Calculated properties

| compound | space group | case | functional | remark | result | measured |
|---|---|---|---|---|---|---|
| In2IrSr | No. 63 | - | r2SCAN, from the Fermi surface | - | average plasma frequency 4.12 eV | - |
| ordered Hg0.25Zn0.75Te | No. 121 | - | r2SCAN+rVV10 | - | density 6.36 g/cm³; E_hull (compound itself excluded from the hull) 5 meV/atom; cohesive energy of the solid 2.41 eV/atom | - |
| TiGe2O6 | No. 136 | temperature: 300 | r2SCAN+U | - | c-axis lattice thermal conductivity at 300 K from the Boltzmann transport equation with r2SCAN+U 22.96 W/m·K | - |
| V2Ga4O9 | No. 12 | - | r2SCAN+U | - | modulus of rigidity (G) 58 GPa; Young's modulus (Y) 156 GPa | - |
| ZrLi2P2 | No. 164 | - | r2SCAN | - | net spin moment 0.00 μB/atom | - |
| Ga5V2 | No. 127 | - | r2SCAN | - | volume 15.4 Å3/atom | volume = 15.47 Å³/atom (diffraction) |
| 3R-tantalum disulfide | - | - | vdW-DF-cx | - | E_f -1.13 eV/atom | TaS2 (phase not stated): formation enthalpy = -354 kJ/mol (298.15 K) |
| smithsonite (zinc carbonate) | - | (10-14) facet | r2SCAN+rVV10 | - | surface energy γ 0.67 J m⁻² | - |
| NbTe4Br | No. 15 | - | strained cells' levels (r2SCAN, without spin-orbit coupling) | - | deformation potential constant E1 for electrons 2.1 eV | - |
| (112) D023 zirconium trialuminide surface | - | - | r2SCAN | - | work function 4.09 eV | ZrAl3 (phase not stated): work function = 3.31 eV (1400 K, approximate) |
| Gd2CaTe4 | No. 10 | - | r2SCAN+rVV10 | - | thermal-conductivity-weighted median phonon mean free path at 300 K from r2SCAN BTE calculations 29.6 nm; fractional four-phonon contribution to the inverse lifetime of heat-carrying phonons at 300 K from Boltzmann transport theory at the r2SCAN level 8.0 % | - |
| Al2CaSi6O16 | No. 1 | - | r2SCAN, at 300 K with vibrations | - | vibrationally corrected r²SCAN volume at 300 K 14.26 Å3/atom | - |
| α-arsenic telluride | - | - | r2SCAN+rVV10 | - | density 6.04 g/cm³; E_hull (compound itself excluded from the hull) -7 meV/atom; cohesive energy of the solid 2.73 eV/atom | density = 6.25 g/cm³ (monoclinic), cohesive energy = 2.64 eV per atom (heats of formation) |
| CaV2O10P2 | No. 43 | temperature: 600 | HSE06 | without scattering by spins | lattice thermal conductivity (LTC) along the highest-LTC direction, HSE06-BTE, 600 K 2.54 W/m·K; direction-averaged LTC in the isotopically pure limit at 600 K (phonon BTE at the HSE06 level) 2.09 W/m·K; aa component of the lattice thermal conductivity tensor at 600 K (phonon Boltzmann equation, DFT-HSE06) 1.83 W/m·K; lattice thermal conductivity κb at 600 K from HSE06 BTE calculations 1.91 W/m·K; c-axis lattice thermal conductivity at 600 K from the Boltzmann transport equation with HSE06 2.54 W/m·K | - |
| KCoO2 | P63/mmc | - | r2SCAN+U | - | density 4.91 g/cm³; E_hull (compound itself excluded from the hull) 73 meV/atom | KCoO2 (tetragonal, P4/nmm): density = 3.65 g/cm³ (powder, directly measured, not X-ray density) |
| SrGaH5 | Pnma | - | r2SCAN | - | E_f -0.30 eV/atom | - |
| β-silver orthovanadate | - | - | r2SCAN | - | mh* along the heaviest direction 2.79 m0; splitting between the top two valence bands at the VBM 0.75 eV; minimum energy spacing between the highest and second-highest valence bands near the band edge 0.44 eV; energy separation between the VBM and the opposite-spin valence band edge 0.00 eV | - |
| NiTeO4 | No. 14 | - | r2SCAN+U | - | computed band-gap energy 1.77 eV | - |
| ZrTi2O | Cmmm | - | r2SCAN | - | ħω_p (r²SCAN) 3.64 eV; electrical resistivity of a square nanowire 8 nm wide at 300 K (r2SCAN) 31.8 uOhm cm; Ziman resistivity ρe-ph at T = 77 K (r²SCAN) 2.59 uOhm cm; electron transport lifetime τtr at 300 K (Drude model, r2SCAN) 13.2 fs; temperature coefficient of the phonon-limited resistivity at 300 K in r2SCAN 0.403 % per K; r2SCAN electrical resistivity anisotropy ratio (max/min) 1.85 | - |
| ordered In0.5Al0.5Sb | No. 115 | - | r2SCAN+rVV10 | - | E_f -0.21 eV/atom | - |
| HgP2 | No. 194 | - | optB86b-vdW | - | density 6.41 g/cm³; E_hull (compound itself excluded from the hull) 23 meV/atom | - |
| ordered Cd0.8Zn0.2Se | No. 82 | temperature: 300, grain: 50 | Boltzmann equation in r2SCAN+rVV10 | - | r2SCAN BTE lattice thermal conductivity at 300 K, averaged over x, y and z 4.61 W/m·K; minimum principal component of κph(300 K) from the BTE at the r²SCAN level 4.06 W/m·K; max-to-min anisotropy ratio of the phonon thermal conductivity at 300 K from r²SCAN BTE calculations 1.20; mean ratio of phonon line width to phonon frequency at 300 K (DFT-BTE, r2SCAN) 2.44 %; off-diagonal share of the lattice thermal conductivity at 300 K from r2SCAN Boltzmann transport 2.78 %; average lattice thermal conductivity at 300 K for a grain size of 50 nm (BTE, r2SCAN) 1.58 W/m·K | - |
| CaCdZn2O4 | I-42m | - | r2SCAN | - | r2SCAN phonon thermal conductivity in the a direction at 300 K from Boltzmann transport theory 11.32 W/m·K; lattice thermal cond. κ_latt ∥ b (T = 300 K, r2SCAN, Boltzmann eq.) 11.32 W/m·K; κL,c(300 K) from DFT (r2SCAN) + phonon BTE 7.14 W/m·K; thermal-conductivity-weighted median phonon mean free path at 300 K from r2SCAN BTE calculations 35.9 nm; average lattice thermal conductivity κL at 300 K without isotope scattering (Boltzmann transport equation, r2SCAN) 10.25 W/m·K; fractional four-phonon contribution to the inverse lifetime of heat-carrying phonons at 300 K from Boltzmann transport theory at the r2SCAN level 9.0 % | - |
| Rh7Pt2 | P-31m | - | r2SCAN | - | plasma frequency anisotropy ωp,mid/ωp,max along the principal axes 1; solar absorptance of a flat surface 16 %; visible light transmittance of a film 10 nm thick 11 %; quasi-static Q_LSPR (−ε1/ε2) at 633 nm 1.15; optical reflectivity at a wavelength of 633 nm 82 %; reflectance contrast between polarisations at 633 nm 0 points | - |